Computed values

crystal, space group, system, method, result, experimental value
hexagonal Ru3Co3Gd2B4, P6/mmm, -, r2SCAN meta-GGA, formation enthalpy -0.38 eV per atom, -
cubic CrF3, Pm-3m, -, r2SCAN+U, maximum local magnetic moment 2.39 μ_B; saturation magnetization 0.00 T; energy by which FM order is favored over the best competing order -60 meV per magnetic atom, "CrF3 (R-3c): ordered moment 3 μB (for Cr, 4.2 K)"
tetragonal MnMgN2, I-42d, -, r2SCAN meta-GGA, formation enthalpy -0.60 eV per atom, -
Cs2NaInH6, Fm-3m, -, r2SCAN meta-GGA, optical dielectric constant calculated with r2SCAN 3.62, -
tetragonal CsICl, I4/mmm, -, r2SCAN+rVV10, calculated density 3.04 g cm⁻³; E_hull (compound itself excluded from the hull) 97 meV atom⁻¹; atomisation energy per atom 2.65 eV per atom, -
monoclinic GdNa3I6, C2/m, -, DFT (PBE), calculated density 3.96 g cm⁻³; E_hull (compound itself excluded from the hull) 3 meV atom⁻¹; atomisation energy per atom 2.83 eV per atom, -
monoclinic CoP2O7, P2_1, element: Li, derived from the filling of voids (a learned potential's choice of filling), gravimetric capacity when filled with Li 112 mAh/g, -
cubic AlOCl, F-43m, -, DFT (PBE), total magnetic moment per atom 0.00 Bohr magnetons per atom, -
cubic Ir2MnZr, Fm-3m, -, r2SCAN meta-GGA, calculated E_g 0.00 eV, -
Cs2PbSnI6, R3, -, HSE06 hybrid DFT, calculated smallest direct gap 3.52 eV; calculated density 4.12 g cm⁻³; E_hull (compound itself excluded from the hull) 18 meV atom⁻¹, "CsPb0.5Sn0.5I3 (alloy, Pnma): band gap 1.34 eV (film, optical absorption)"
cubic Sc2Be3F12, P2_13, -, DD-r2SCANH, E_g^dir − E_g (DD-r2SCANH) 0.00 eV, -
rhombohedral Li4KBr5, R-3m, -, r2SCAN+rVV10, cell volume per atom 22.7 Å³ per atom, -
tetragonal CdCu2BaF8, I422, -, r2SCAN meta-GGA, total magnetic moment per atom 0.00 Bohr magnetons per atom, -
orthorhombic VOsLi2O6, Pnn2, -, r2SCAN+U, total magnetic moment per atom 0.00 Bohr magnetons per atom, -
αII-VO5P, -, -, r2SCAN+rVV10, G 49 GPa; E 111 GPa, -
monoclinic LiNaGeO3, C2/m, -, HSE06 hybrid DFT, total magnetic moment per atom 0.00 Bohr magnetons per atom, -
tetragonal V2AlO4, I4_1/amd, -, r2SCAN+U, max. AM spin splitting 0.31 eV; avg. altermagnetic splitting ΔE_avg 0.064 eV, -
Re3S2Br5, R3, -, HSE06 hybrid DFT, calculated smallest direct gap 2.79 eV, -
cubic BiTl2Na, Fm-3m, -, r2SCAN meta-GGA, cell volume per atom 30.4 Å³ per atom, -
LiGe2N3, Cmc21, -, HSE06 hybrid DFT, calculated smallest direct gap 4.38 eV, "band gap 3.9 eV (powder, diffuse reflectance)"
CaPdF4, I4/mcm, no spin, r2SCAN+rVV10, cell volume per atom 13.2 Å³ per atom, -
Ti3As2Te2, R-3m, -, DFT (PBEsol), electron-phonon-coupling-weighted log-average phonon energy 17.0 meV; λ_L (clean limit) 91 nm; ξ_0 (clean limit) 915 nm; electron–phonon coupling constant times mean square phonon energy 172 meV², -
orthorhombic RbCsO, Pnma, -, r2SCAN meta-GGA, K 11 GPa; G 5 GPa; E 13 GPa, -
tetragonal Ni2Rb2Cs5F11, I4/mmm, -, r2SCAN meta-GGA, formation enthalpy -2.74 eV per atom, -